HSE06 gives BaAlSnH (P3m1) a calculated bandgap of 1.1 eV.
r2SCAN predicts that antiperovskite Sc3InN (Pm-3m) (-2% uniaxial strain along [111]) has an a-axis length of 4.436 Å, a ρ_calc of 5.017 g/cm³, a mean NN distance of 2.397 Å, a min. Sc–1NN distance of 2.218 Å, a maximum distance from Sc to its first-shell neighbors of 2.218 Å and a mean lateral strain ε_lat of 0.377 %. As measured, unstrained Sc3InN (Pm-3m) has a = 4.45 Å (powder).